Computed values

In2SSeTe (P2_1/m); r²SCAN+D3(BJ); volume: 26.9 Å³/atom
AgInS2 (silver indium sulfide) (P3m1); MACE-MPA-0 (machine-learned potential); volume: 25.5 Å³/atom; vs lab value: AgInS2 (R-3m): volume = 19.76 Å³/atom (diffraction)
2H-VTe2 (P63/mmc); r²SCAN+rVV10+SOC; net magnetic moment: 0.34 μB/atom
Ti2Sn intermetallic (I4/mmm); rSCAN (remark: doubtful: it includes the strain energy of another functional's geometry); formation energy: -0.34 eV/atom
In3GaSbAs3 (Amm2), (100) in-plane biaxial strain of +1.2%; SevenNet-0 (machine-learned potential); energy relative to the unstrained cell: 1.881 meV/atom; mean in-plane stress, positive in tension: 0.837 GPa
Al4AsSb3 (P3m1); PBEsol; elastic Debye temperature: 294.6 K
HfTi3Zr4N2 (Fmmm); PBEsol; volume: 16.4 Å³/atom
W3S5Se (P3m1); evGW@r²SCAN; calculated band gap: 1.54 eV
NaAlO2 (sodium aluminum oxide) (I-42d); revTPSS; formation energy: -2.58 eV/atom; vs lab value: NaAlO2 (Pna21): formation enthalpy = -273 kcal/mol (298 K)
ScSeF (C2/m), on the lattice of InSeF; HSE06+D3(BJ); lowest optical phonon at the zone centre (negative if imaginary): 80.59 cm⁻¹
HfNbCSn (P6_3mc); PBEsol+DMFT; largest lasting moment of a d shell in the paramagnet: 0.115 μB; largest instantaneous moment of a d shell: 1.709 μB; mass enhancement of the quasiparticles: 1.074
Rb2BiSbO4 (C2), -3% [100] uniaxial strain; r2SCAN; static dielectric constant: 10.4